DFT results

Rb3KI4 (space group Cmmm) | r2SCANh | calculated band gap 5.0 eV
TiTe2 (titanium(IV) telluride) (space group P6_3mc), +3% biaxial strain in the (0001) plane | HSE06+D3(BJ) | calculated band gap 0.0 eV [measured: unstrained TiTe2 (P-3m1): band gap 0 eV (metallic, no gap)]